Computed values

crystal  symmetry  system  functional  remark  result  experimental value
BaMoO4 (barium molybdenum oxide)  No. 11  -  PET-MAD-S 1.6 (machine-learned potential)  -  average volume per atom 17.2 Å^3/atom  BaMoO4 (I41/a): volume 16.67 Å³/atom (298 K, diffraction)
Cd2MgZnO4 (cadmium magnesium zinc oxide)  No. 1  -  r²SCAN  -  directionally averaged hole effective mass (harmonic mean) 0.631 m_0; mixing energy relative to CdZnO2 and CdMgO2 in the Cm structure -0.552 meV/atom  -
intermetallic Y3Co  No. 62  (001) surface, d_slab = 15.4 Å  r²SCAN+rVV10  -  theoretical Eg 0.00 eV  bulk Y3Co (Pnma): band gap 0 eV (a metal, no gap)
At2H4MgO2  No. 12  neutral vacancy on the O sublattice (V_O), 36-atom simulation cell  CAM-B3LYP  -  theoretical widest DOS gap near the Fermi level EF 6.282 eV; theoretical electronic gap between occupied and empty levels 6.282 eV  -
Hf3Zr13W2P18 (hafnium zirconium tungsten phosphide)  No. 5  near configuration  vdW-DF3-opt2  doubtful: it includes the strain energy of another functional's geometry  pairwise interaction energy ΔE_int (positive = repulsive) -0.129 eV  -
Hf4AuZnC2 (hafnium gold zinc carbide)  No. 187  -  HSE  doubtful: it includes the strain energy of another functional's geometry  enthalpy of formation -0.68 eV/atom  -
Hf3AlN (hafnium aluminum nitride)  No. 63  Cd at the Hf position (Cd_Hf) (14-fold site), substitution level 1/18  rev-vdW-DF2  -  density of states within about 0.4 eV of the Fermi energy 0.520 states/eV per atom  -
SrMgHg2Al2  C2/m  -  r²SCAN  -  average volume per atom 23.3 Å^3/atom  -